Simulation summary

DFT-r2SCAN predicts that Al₃Hf₂Ru (space group #194) has an average volume per atom of 16.7 Å^3/atom.

DFT-r2SCAN gives CuTe₂V (space group #11) an average distance from the V site to its 9 nearest neighbors of 2.941 Å.

PET-OMAD-S (machine-learned potential) gives BiGa₂Sb (space group #115) a compression modulus of 43 GPa.

PET-OMAD-S+D3(BJ) (machine-learned potential) gives WMo2S2Se4 (space group Cm) (-2.4% biaxial strain in the (001) plane) an E(ε) − E(0) of 10.71 meV atom⁻¹ and an average in-plane stress (tensile positive) of -4.293 GPa.

MACE-MPA-0+D3(BJ) (machine-learned potential) gives AgHfScSe₄ (space group #74) a G_VRH of 14.43 GPa, an E_Hill of 40.21 GPa, a Poisson's ratio (Voigt–Reuss–Hill average) of 0.393, a longitudinal acoustic velocity (polycrystalline average) of 3.624 km s⁻¹, a S-wave velocity of the polycrystalline material of 1.521 km s⁻¹ and an elastic Debye temperature θ_D of 176.1 K.

DFT-r2SCAN predicts that O₆RuSrTe (space group #149) has an average volume per atom of 14.2 Å^3/atom.

DFT-PBEsol predicts that Ba₂HfSSeTe₂ (space group #71) ((010)-plane biaxial strain: +1.6%) has an E(ε) − E(0) of 4.831 meV atom⁻¹ and an average in-plane stress (tensile positive) of 1.602 GPa.

TASK predicts that AsS₃Sn (space group #148) has a directionally averaged hole effective mass (harmonic mean) of 0.848 mₑ.

r2SCAN+D3(BJ)-ATM gives Ca₂Sc₃Se₆ (space group #12) (in the Ca₂Sc₃S₆ lattice) a calculated E_gap of 0.00 eV.

When In2Te3 (F-43m) is measured, the volume is 35.18 Å³/atom (diffraction). r2SCAN+D3(BJ) gives In2Te3 (space group Cmc21) an average volume per atom of 34.1 Å^3/atom.

MACE-MPA-0 (machine-learned potential) gives PdNi7Si8 (space group Cm) (+2% biaxial strain in the (010) plane) an average volume per atom of 12.5 Å^3/atom.

DFT-PBEsol predicts that Ag₃Pt₆Ru (space group #156) has a ΔE_f of 0.04 eV/atom.